Computed values

Q: What does PBE give for Li2Pt7Pd7 [Cm] (under biaxial strain of +1.6% in the (010) plane)?
A: The longest Li bond length in the first coordination shell is 2.851 Å and the relative change in the (010) interplanar spacing is -1.199 %.

Q: What does PBE give for ordered Cd0.5Hg0.5S0.5Te0.5 [Pmm2]?
A: The minimum optical phonon frequency ω_min at the Γ point (imaginary modes negative) is 22.76 1/cm.

Q: What does MACE-MPA-0 (machine-learned potential) give for Pt4Pd [C2/m] (under biaxial strain of +1% in the (001) plane, other dimensions fixed)?
A: The energy difference ΔE with respect to the unstrained lattice is 4.606 meV/atom and the avg. in-plane stress (+ = tension) is 4.607 GPa.

Task: estimate the PBE+U result for LuCu2InO4 [P-3m1].
Answer: calculated minimum direct band gap 1.382 eV

Task: estimate the r2SCAN result for Zr4Al3 [P6/mmm] (+2.4% biaxial strain in the (0001) plane).
Answer: relative change in the (0001) interplanar spacing -1.234 %

Task: estimate the rVV10 result for half-Heusler NbCoSb.
Answer: density of electronic states g(E) within roughly 0.2 eV on either side of the Fermi level 1.526 states/eV per atom and Fermi velocity averaged over the Fermi surface 1.950 10⁵ m/s

Task: estimate the r2SCAN result for ordered TiGe0.5Si1.5 [C222] ([001] axis strained uniaxially by -0.75%).
Answer: longest Ti bond length in the first coordination shell 2.815 Å and average transverse strain 0.137 %

Task: estimate the PBE result for ordered Ge0.25Si0.75C [Cm] (under biaxial strain of -1% in the (001) plane).
Answer: longest C bond length in the first coordination shell 1.909 Å and relative change in the (001) interplanar spacing 0.361 %

Task: estimate the r2SCAN result for ordered Ga0.125Al0.875P [Pm] ([010] axis strained uniaxially by +2%).
Answer: longest Ga bond length in the first coordination shell 2.385 Å and average transverse strain -0.489 %

Task: estimate the PBEsol result for ordered CdSe0.25Te0.75 [R3m].
Answer: V/N 32.8 Å³/atom

Q: What does r2SCAN give for GeSi5 [Cm] (under biaxial strain of +2.4% in the (001) plane, other dimensions fixed) (remark: doubtful)?
A: The energy difference ΔE with respect to the unstrained lattice is 16.38 meV/atom.

Q: What does revPBE give for bcc iron [Im-3m]?
A: The density of electronic states g(E) within roughly 0.2 eV on either side of the Fermi level is 0.981 states/eV per atom, the Fermi velocity averaged over the Fermi surface is 3.819 10⁵ m/s, the spin polarization around the Fermi energy is 43.87 % and the maximum atom-resolved spin moment is 2.283 μB.
In the lab, Fe (Im-3m) shows an ordered moment of 2.2 μB (for Fe, by neutron scattering).